Computed values

1. LiMnO2 (Pnma): r2SCAN+U+rVV10 maximum local moment m_max 3.29 μB, net magnetization 0.00 T, ferromagnetic stabilization energy relative to the lowest competing magnetic order -48.5 meV per magnetic atom [measured: LiMnO2 (Pmmn): ordered moment = 3.69 μB (for Mn, 11 K, neutron powder diffraction)]
2. Na3TiF6 (P21/c): r²SCAN (remark: the magnetic order is undecided) maximum local moment m_max 0.71 μB, net magnetization 0.09 T, ferromagnetic stabilization energy relative to the lowest competing magnetic order 0.0 meV per magnetic atom
3. Bi2CoMnO6 (C2/c): r²SCAN maximum local moment m_max 2.59 μB, net magnetization 0.00 T, ferromagnetic stabilization energy relative to the lowest competing magnetic order -2 meV per magnetic atom
4. FeTiTe2 (P-3m1): r²SCAN maximum local moment m_max 3.05 μB, net magnetization 0.00 T, abs((N_↑ − N_↓)/(N_↑ + N_↓)) at EF 0.0 %
5. Cs2NaFeAs2 (Ibam): r²SCAN maximum local moment m_max 3.37 μB, net magnetization 0.00 T, ferromagnetic stabilization energy relative to the lowest competing magnetic order -404 meV per magnetic atom
6. LuCrO3 (R3c): r2SCAN+U maximum local moment m_max 2.38 μB, net magnetization 0.00 T, ferromagnetic stabilization energy relative to the lowest competing magnetic order -14 meV per magnetic atom [measured: LuCrO3 (Pnma): ordered moment = 2.51 μB (for Cr, 4.2 K)]
7. stannite Cu2CoSnS4: GGA-PBE maximum local moment m_max 1.95 μB, net magnetization 0.00 T, abs((N_↑ − N_↓)/(N_↑ + N_↓)) at EF 0.0 %, ferromagnetic stabilization energy relative to the lowest competing magnetic order -49 meV per magnetic atom
8. VOClF (Cc): r2SCAN+U maximum local moment m_max 0.75 μB, net magnetization 0.00 T, ferromagnetic stabilization energy relative to the lowest competing magnetic order -5 meV per magnetic atom